Calculated properties

[DFT-LDA] tetragonal K₂ClF [P4/mmm]: volume = 24 Å³ per atom
[r²SCAN+D3(BJ)] monoclinic Mo₄S₃Se₄Te [Cm], -0.8% axial strain in the [010] direction: volume = 20 Å³ per atom
[DFT-LDA] wurtzite ZnO [P63mc]: calculated band gap = 1.0 eV [experiment: band gap = 3.3 eV (298 K)]
[DFT (PBEsol)] MoReSe4, sheet: calculated band gap = 0.0 eV
[LAK] tetragonal Co₄Hf₄Si₇ [I4/mmm]: density of states within about 0.4 eV of the Fermi level = 0.375 states/eV per atom
[r2SCAN meta-GGA] GST124, atomically thin sheet, strained +2% along both in-plane axes: energy relative to the unstrained cell = 6.326 meV/atom, mean in-plane stress, positive in tension = 2.202 N/m
[MACE-MPA-0 (machine-learned potential)] orthorhombic CaPtCdSn [Amm2]: bulk modulus = 62 GPa
[MACE-MPA-0 (machine-learned potential)] WMoN2 [Pmm2]: bulk modulus = 439 GPa
[PBE0] trigonal WMoSe₂Te₂ [P3m1]: calculated band gap = 1.7 eV
[HSE06 hybrid DFT] cubic calcium titanate [Pm-3m]: calculated band gap = 3.3 eV [experiment: CaTiO3 (orthorhombic, Pnma): band gap = 3.6 eV]
[DFT-LDA] fluorite-type PtGa₂ [Fm-3m], with the lattice vectors of PtAl₂: elastic constant C44 = 28.59 GPa
[GFN1-xTB (tight binding)] HfV5CN5 [P3m1], -1.2% biaxial strain in the (0001) plane (remark: doubtful: it relaxed to a cell whose proportions differ from the given one's by over 8%): volume = 9 Å³ per atom
[DFT (PBEsol)] rutile iridium oxide, -0.75% (001) biaxial strain: lattice constant a = 4.450 Å, lattice constant c = 3.180 Å, density = 11.82 g/cm³, mean distance to the nearest neighbour = 1.950 Å, shortest distance from Ir to its first shell of neighbours = 1.950 Å, longest distance from Ir to its first shell of neighbours = 1.991 Å [experiment: unstrained IrO2 (P42/mnm): density = 11.7 g/cm³; unstrained IrO2 (rutile, P42/mnm): a = 4.49, c = 3.14 Å]
[MACE-MPA-0+D3(BJ) (machine-learned potential)] hexagonal gadolinium oxide [P-3m1]: volume = 14 Å³ per atom [experiment: Gd2O3 (Ia-3): volume = 15.70 Å³/atom (diffraction)]
[MACE-MPA-0 (machine-learned potential)] trigonal Ni₃AgCuIn [P3m1]: volume = 14 Å³ per atom
[revTPSS] tetragonal WAg₃ [I4/mmm] (remark: doubtful: it includes the strain energy of another functional's geometry): formation energy = 0.8 eV per atom
[PBE+D3(BJ)] tetragonal Na₃HI₂ [P4/mmm] (remark: without LO-TO splitting): highest zone-center phonon frequency = 910 cm⁻¹
[PET-MAD-S 1.6 (machine-learned potential)] Ta3Ti2V2C7 [R-3m]: lowest optical phonon at the zone centre (negative if imaginary) = 65.15 cm⁻¹
[PET-MAD-S 1.6 (machine-learned potential)] CsBiSeTe [Pmm2]: volume = 51 Å³ per atom
[PET-MAD-S 1.6 (machine-learned potential)] hexagonal SiSb [P6/mmm]: volume = 23 Å³ per atom
[PET-MAD-S 1.6 (machine-learned potential)] trigonal PbSi₃C₂Ge₂ [P3m1]: formation energy = 0.5 eV per atom
[DFT (PBEsol)] orthorhombic Pb₄SSeTe₂ [Pmm2]: calculated smallest direct gap = 0.403 eV
[DFT (PBEsol)] beta-silver telluride, -4.5% (010) biaxial strain: energy relative to the unstrained cell = 35.34 meV/atom, mean in-plane stress, positive in tension = -5.963 GPa
[PBE+rVV10L] trigonal Ta₄CN [P31m]: density of states within about 0.4 eV of the Fermi level = 0.330 states/eV per atom
[revPBE] orthorhombic HfTi₂VSi₄ [Pmmm]: density of states within about 0.2 eV of the Fermi level = 0.592 states/eV per atom
[DFT (PBEsol)] orthorhombic HfZr₂TiO₈ [C222], [010], [100] shear strain component = +1.5%: mean distance to the nearest neighbour = 2.005 Å, shortest distance from Hf to its first shell of neighbours = 2.065 Å, longest distance from Hf to its first shell of neighbours = 2.075 Å
[HSE06@PBE] monoclinic Rb₃GaO₃ [C2/m], with the lattice vectors of K₃GaO₃: calculated smallest direct gap = 4.703 eV
[r2SCAN meta-GGA] monoclinic Sc₂TaNbO₈ [C2]: formation energy = -3.4 eV per atom
[DFT (PBE)] hexagonal Fe₃Sn, spin polarization neglected: density of states within about 0.2 eV of the Fermi level = 3.106 states/eV per atom, energy relative to the ferromagnetic start = 464.4 meV per Fe atom
[PET-MAD-S 1.6+D3(BJ) (machine-learned potential)] cubic Cs₂AgAlF₆ [Fm-3m]: volume = 16 Å³ per atom
[MACE-MPA-0 (machine-learned potential)] monoclinic Ru₂PtNiGe₄ [Pm], +2% axial strain in the [100] direction: volume = 15 Å³ per atom
[SevenNet-0 (machine-learned potential)] trigonal YAlN₂ [P3m1]: volume = 15 Å³ per atom